Computed values

Q: What does r²SCAN give for hexagonal Ga4Mn6ScSn2 in P6/mmm, No. 191?
A: The net moment is 0.00 μB per atom.

Q: What does r²SCAN give for orthorhombic AuLaPt in Pnma, No. 62?
A: The volume is 22.6 Å³ per atom.

Task: estimate the r²SCAN result for ZrVGe in P4/nmm.
Answer: volume 16.9 Å³ per atom

Task: estimate the r²SCAN result for Ta3Ru5B2 in P4/mbm.
Answer: energy of formation -0.58 eV per atom

Task: estimate the HSE result for orthorhombic diboron trioxide in Ccc2, No. 37.
Answer: calculated least direct gap 7.61 eV

Q: What does r2SCAN+rVV10 give for hexagonal AcNSZn in P63mc, No. 186?
A: The energy of formation is -1.34 eV per atom.

Q: What does HSE give for monoclinic Ag2Br6Pd in C2/m, No. 12?
A: The calculated least direct gap is 0.76 eV.

Q: What does r²SCAN give for Ag2CuPtO4 in P2/m?
A: The largest atomic moment is 0.53 μB, the magnetisation is 0.00 T and the lead of parallel spins over the best other order is -85 meV per magnetic atom.

Task: estimate the r2SCAN+rVV10 result for monoclinic CaFe2O6Pb in C2/m, No. 12.
Answer: density 5.50 g/cm³, energy above competing phases 181 meV/atom and cohesive energy 4.94 eV/atom

Task: estimate the GGA-PBEsol result for ThTi2H6 in R-3m.
Answer: energy of formation -0.59 eV per atom

Q: What does r2SCAN+rVV10 give for monoclinic MoO4U in P2/c, No. 13?
A: The largest atomic moment is 1.49 μB, the magnetisation is 0.60 T and the lead of parallel spins over the best other order is 39 meV per magnetic atom.

Q: What does r²SCAN give for trigonal BaGeHIn in P3m1, No. 156?
A: The shear modulus is 32.7 GPa and the Young's modulus is 78 GPa.

Task: estimate the HSE06+D3 result for monoclinic BiLaS3 in P21/m, No. 11.
Answer: energy of formation -1.47 eV per atom

Q: What does r²SCAN give for orthorhombic CoLi2Te2 in Pmma, No. 51?
A: The volume is 25.1 Å³ per atom.

Q: What does an optimally tuned hybrid (PBE-based, with a spin-orbit correction) give for trigonal Ba2F6Mg in P-3m1, No. 164?
A: The calculated excess of the least direct gap over the band gap, by the optimally tuned hybrid is 0.21 eV.

Task: estimate the r2SCAN+rVV10 result for cubic AgBiCl6K2 in Fm-3m, No. 225.
Answer: volume 30.0 Å³ per atom

Q: What does r²SCAN give for tetragonal Br3Cs2I3Pd in P4/mmm, No. 123?
A: The volume is 38.6 Å³ per atom.

Task: estimate the HSE result for triclinic Ge2Na4Te5 in P-1, No. 2.
Answer: calculated band gap 1.74 eV

Task: estimate the HSE result for hexagonal caesium platinide in P63/mmc, No. 194.
Answer: net moment 0.00 μB per atom

Q: What does HSEsol give for monoclinic NPZn in Cc, No. 9?
A: The net moment is 0.00 μB per atom.

As measured, Na3BS3 (C2/c) has a volume of 20.90 Å³/atom (diffraction).
Q: What does GGA-PBE give for Na3BS3 in P-1?
A: The volume is 21.2 Å³ per atom.

Task: estimate the GGA-PBE result for orthorhombic GeLuRh in Pnma, No. 62.
Answer: density 10.69 g/cm³, energy above competing phases -35 meV/atom, cohesive energy 5.50 eV/atom and states at Fermi level 0.39 per eV per atom

Task: estimate the PBEsol+DMFT at 600 K result for rhombohedral FeO3V in R3c, No. 161 (double counting: following, kelvin: 600).
Answer: magnetic ions' share of the states at the poorer edge of that gap 70 %

Task: estimate the r²SCAN result for monoclinic Mn8Na11O4P9 in P2, No. 3.
Answer: density 2.96 g/cm³, energy above competing phases 43 meV/atom and cohesive energy 3.57 eV/atom